Simulation summary

Crystal; Symmetry; System; observed; Theory; Remark; Result
BiGe2S5Sb; -; 2D form, +0.75% in-plane biaxial strain; -; r²SCAN; -; "average nearest-neighbour interatomic distance 2.708 Å; distance between the outermost atomic planes 12.71 Å; minimum first-shell coordination distance d_min of S 2.664 Å; longest S bond length in the first coordination shell 2.983 Å"
WO2Cl2; Pmc21; -; WO2Cl2 (Cc): band gap = 2.8 eV (UV-vis diffuse reflectance); r²SCAN+rVV10; -; theoretical E_g (direct) 2.144 eV
Cs2AgGaCl6; P-3m1; +2.4% uniaxial strain along [0001]; -; SCAN; doubtful; directional harmonic mean hole mass ⟨1/m_h*⟩⁻¹ 4.752 m0
Ga4Na; I4/mmm; (001)-plane biaxial strain: -3.6%; -; GGA-PBE; without LO-TO splitting; highest Γ-point phonon frequency 236 cm-1
CdSnO2; P4/nmm; at 3 GPa; -; r²SCAN; -; ΔV/V -4.861 %
AsGa2N; P-4m2; -; -; GGA-PBEsol; without LO-TO splitting; highest Γ-point phonon frequency 454 cm-1
Cs2Ga2O3S; R-3m; -; -; SevenNet-0 (machine-learned potential); -; lowest zone-center optical phonon frequency (negative if imaginary) -153.8 cm-1
Cd4HgMg3S8; Pm; -; -; LDA; -; directional harmonic mean hole mass ⟨1/m_h*⟩⁻¹ 0.421 m0
HfGeO4; Cmmm; +1.5% biaxial strain in the (001) plane; -; LDA; without LO-TO splitting; highest Γ-point phonon frequency 792 cm-1
silicon(IV) oxide (SiO2); Pccn; (100)-plane biaxial strain: +3%; -; PET-OMAD-S+D3(BJ) (machine-learned potential); -; "strain energy E_s 14.59 meV/atom; ⟨σ_∥⟩ (tension positive) 5.759 GPa"
ZrPtS2Se2; -; sheet, +3% uniaxial strain along a shortest lattice vector; -; WC; doubtful; VBM depth below vacuum 5.92 eV
GaAl3P2As2; Pm; +2.4% uniaxial strain along [001]; -; GFN1-xTB (tight binding); -; "strain energy E_s 3.449 meV/atom; uniaxial stress (tension positive) 2.120 GPa"
Li3Ga; Fm-3m; on the lattice of Li3Ag; -; PBE+SOC; -; "average DOS within approximately ±0.2 eV of the Fermi level 0.379 states/eV per atom; Fermi velocity averaged over the Fermi surface 8.324 10⁵ m/s"
half-Heusler BiCoZr; -; +1.5% axial strain in the [110] direction; -; GW (G0W0 from PBE); -; theoretical band gap 1.17 eV
delafossite copper tantalum nitride; R-3m; -; -; GGA-PBEsol; -; theoretical E_g (direct) 0.808 eV
Ge2PdRu; P21; -; -; r²SCAN; doubtful: it includes the strain energy of another functional's geometry; formation enthalpy -0.28 eV atom⁻¹
GeSeSnTe; R3m; (11-20)-plane biaxial strain: -1%; -; GGA-PBE; doubtful: the gap is so narrow that the bands may be inverted; average electron effective mass 0.35 m0
S2Se2SnTi; P3m1; (0001)-plane biaxial strain: +1%; -; rVV10; -; out-of-plane strain ε_⊥ for the (0001) orientation -0.793 %
LaAlGe; I41md; -0.75% uniaxial strain along [110]; -; PET-OMat-S (machine-learned potential); -; "strain energy E_s 0.503 meV/atom; uniaxial stress (tension positive) -0.936 GPa"
Al2InGaS6; R3; -; -; SevenNet-0+D3(BJ) (machine-learned potential); -; bulk modulus K 89 GPa
molybdenum(VI) sulfide (MoS3); -; 2D form, +1.5% uniaxial strain along the shortest lattice vector, other dimensions fixed; -; HSE06; doubtful: the cells may differ in a second way, such as a distortion that only some of them made, so their differences needn't come from the stated change; electron affinity 5.16 eV
Ge2NiZr; Pmn21; -; -; GGA-PBEsol; -; "unit cell dimension a 3.905 Å; lattice constant b 5.955 Å; lattice constant c 5.429 Å; mass per unit volume 7.766 g/cm^3; average nearest-neighbour interatomic distance 2.477 Å; minimum first-shell coordination distance d_min of Zr 2.695 Å"
CoNiPdSi6; Imm2; -0.8% axial strain in the [010] direction; -; r²SCAN; -; "unit cell dimension a 3.839 Å; lattice constant b 5.540 Å; lattice constant c 11.53 Å; mass per unit volume 5.318 g/cm^3; average nearest-neighbour interatomic distance 2.325 Å; minimum first-shell coordination distance d_min of Ni 2.333 Å"
VTiC2; P4/mmm; -; -; GGA-PBE; -; "mass per unit volume 5.318 g/cm^3; average nearest-neighbour interatomic distance 2.116 Å; unit cell dimension a 3.010 Å; lattice constant c 4.232 Å; avg. NN distance at the Ti site (6 neighbors) 2.124 Å"